Simulation summary

We ran DFT-r2SCAN on Co4NaO8 [R-3m] (remark: the magnetic order is undecided) and found that its maximum atomic magnetic moment μ_max is 0.82 μB, its saturation magnetic polarisation Js is 0.00 T and its energy of the lowest non-ferromagnetic order relative to the ferromagnetic state is -14 meV per magnetic atom.
We ran DFT-HSE06 on AlFe8Li16B7O32 [C2] and found that its maximum atomic magnetic moment μ_max is 3.80 μB, its saturation magnetic polarisation Js is 0.00 T and its energy of the lowest non-ferromagnetic order relative to the ferromagnetic state is -8 meV per magnetic atom.
We ran DFT-r2SCAN on Cu3MnTe4 [P-43m] (remark: the magnetic order is undecided) and found that its maximum atomic magnetic moment μ_max is 3.79 μB, its saturation magnetic polarisation Js is 0.16 T, its Fermi-level spin polarization magnitude is 9 % and its energy of the lowest non-ferromagnetic order relative to the ferromagnetic state is 7 meV per magnetic atom.
We ran DFT-r2SCAN on GaPtO4 [I41md] and found that its maximum atomic magnetic moment μ_max is 0.30 μB, its saturation magnetic polarisation Js is 0.19 T, its Fermi-level spin polarization magnitude is 93 % and its energy of the lowest non-ferromagnetic order relative to the ferromagnetic state is 18 meV per magnetic atom.
When CrUO4 [Pbcn] is calculated with r2SCAN+U, the maximum atomic magnetic moment μ_max is 2.39 μB, the saturation magnetic polarisation Js is 0.63 T and the energy of the lowest non-ferromagnetic order relative to the ferromagnetic state is 4 meV per magnetic atom.
We ran DFT-r2SCAN on CrB [Cmcm] and found that its maximum atomic magnetic moment μ_max is 0.59 μB, its saturation magnetic polarisation Js is 0.00 T, its Fermi-level spin polarization magnitude is 0.00 % and its energy of the lowest non-ferromagnetic order relative to the ferromagnetic state is -8 meV per magnetic atom.
When Cu3FeS4 [I-42m] is calculated with DFT-HSE06, the maximum atomic magnetic moment μ_max is 3.67 μB, the saturation magnetic polarisation Js is 0.24 T and the energy of the lowest non-ferromagnetic order relative to the ferromagnetic state is 195 meV per magnetic atom.
We ran DFT-r2SCAN on Cu2Ni15Sc2 [R-3m] and found that its maximum atomic magnetic moment μ_max is 0.54 μB, its saturation magnetic polarisation Js is 0.35 T, its Fermi-level spin polarization magnitude is 67 % and its energy of the lowest non-ferromagnetic order relative to the ferromagnetic state is 27 meV per magnetic atom.
When In4Hf2Y [I4/mmm] is calculated with r2SCAN+rVV10 (remark: the magnetic order is undecided), the maximum atomic magnetic moment μ_max is 0.30 μB, the saturation magnetic polarisation Js is 0.03 T, the Fermi-level spin polarization magnitude is 11 % and the energy of the lowest non-ferromagnetic order relative to the ferromagnetic state is 1 meV per magnetic atom.
In experiments on MnO2 (P42/mnm), the ordered moment is 2.34 μB (rutile, for Mn, neutron scattering). When beta-manganese dioxide is calculated with r2SCAN+U, the maximum atomic magnetic moment μ_max is 2.52 μB, the saturation magnetic polarisation Js is 0.00 T and the energy of the lowest non-ferromagnetic order relative to the ferromagnetic state is -31 meV per magnetic atom.
When Mn5Li2F12 [C2/m] is calculated with r2SCAN+U (remark: the magnetic order is undecided), the maximum atomic magnetic moment μ_max is 4.28 μB, the saturation magnetic polarisation Js is 0.00 T and the energy of the lowest non-ferromagnetic order relative to the ferromagnetic state is -9 meV per magnetic atom.
When U3TlO9 [P6/mmm] is calculated with DFT-r2SCAN (remark: the magnetic order is undecided), the maximum atomic magnetic moment μ_max is 0.29 μB, the saturation magnetic polarisation Js is 0.05 T, the Fermi-level spin polarization magnitude is 100 % and the energy of the lowest non-ferromagnetic order relative to the ferromagnetic state is 0.0 meV per magnetic atom.
We ran DFT-r2SCAN on Al2Pd6La3 [Im-3m] and found that its maximum atomic magnetic moment μ_max is 0.09 μB, its saturation magnetic polarisation Js is 0.07 T and its Fermi-level spin polarization magnitude is 21 %.
We ran DFT-r2SCAN on Cu3Ni6Co2 [R-3m] (remark: the magnetic order is undecided) and found that its maximum atomic magnetic moment μ_max is 2.00 μB, its saturation magnetic polarisation Js is 0.71 T, its Fermi-level spin polarization magnitude is 58 % and its energy of the lowest non-ferromagnetic order relative to the ferromagnetic state is 0.0 meV per magnetic atom.
We ran r2SCAN+U on popovite (Cu5O10As2) and found that its maximum atomic magnetic moment μ_max is 0.72 μB, its saturation magnetic polarisation Js is 0.00 T and its energy of the lowest non-ferromagnetic order relative to the ferromagnetic state is -19 meV per magnetic atom.
We ran DFT-HSE06 on Ni15FeSi8O32 [C2/m] (remark: the magnetic order is undecided) and found that its maximum atomic magnetic moment μ_max is 3.47 μB, its saturation magnetic polarisation Js is 0.04 T and its energy of the lowest non-ferromagnetic order relative to the ferromagnetic state is -1 meV per magnetic atom.
We ran DFT-r2SCAN on Cs2V4O9 [I-42d] and found that its maximum atomic magnetic moment μ_max is 0.65 μB, its saturation magnetic polarisation Js is 0.00 T and its energy of the lowest non-ferromagnetic order relative to the ferromagnetic state is -11 meV per magnetic atom.
We ran DFT-r2SCAN on GaBe2Ru2 [P4/mbm] and found that its maximum atomic magnetic moment μ_max is 0.37 μB, its saturation magnetic polarisation Js is 0.00 T, its Fermi-level spin polarization magnitude is 0.00 % and its energy of the lowest non-ferromagnetic order relative to the ferromagnetic state is -10 meV per magnetic atom.
When Ti8Ga7InF48 [P-1] is calculated with r2SCAN+U (remark: the magnetic order is undecided), the maximum atomic magnetic moment μ_max is 0.73 μB, the saturation magnetic polarisation Js is 0.11 T and the energy of the lowest non-ferromagnetic order relative to the ferromagnetic state is 0.0 meV per magnetic atom.
When In31MoP32 [P-43m] is calculated with r2SCAN+rVV10 (remark: the magnetic order is undecided), the maximum atomic magnetic moment μ_max is 0.56 μB, the saturation magnetic polarisation Js is 0.01 T and the energy of the lowest non-ferromagnetic order relative to the ferromagnetic state is 0.0 meV per magnetic atom.
We ran r2SCAN+rVV10 on NiHg8Ag8Sb7Se16 [P1] (remark: the magnetic order is undecided) and found that its maximum atomic magnetic moment μ_max is 1.32 μB, its saturation magnetic polarisation Js is 0.00 T, its Fermi-level spin polarization magnitude is 0.00 % and its energy of the lowest non-ferromagnetic order relative to the ferromagnetic state is -4 meV per magnetic atom.
When GdH2Cl [R-3m] is calculated with r2SCAN+rVV10, the maximum atomic magnetic moment μ_max is 6.82 μB, the saturation magnetic polarisation Js is 0.00 T and the energy of the lowest non-ferromagnetic order relative to the ferromagnetic state is -4 meV per magnetic atom.
When NbSe7F48 [R-3] is calculated with DFT-r2SCAN (remark: the magnetic order is undecided), the maximum atomic magnetic moment μ_max is 0.16 μB, the saturation magnetic polarisation Js is 0.01 T and the energy of the lowest non-ferromagnetic order relative to the ferromagnetic state is 0.0 meV per magnetic atom.
We ran DFT-r2SCAN on Fe5Ge2 [R-3m] and found that its maximum atomic magnetic moment μ_max is 2.73 μB, its saturation magnetic polarisation Js is 1.69 T, its Fermi-level spin polarization magnitude is 30 % and its energy of the lowest non-ferromagnetic order relative to the ferromagnetic state is 53 meV per magnetic atom.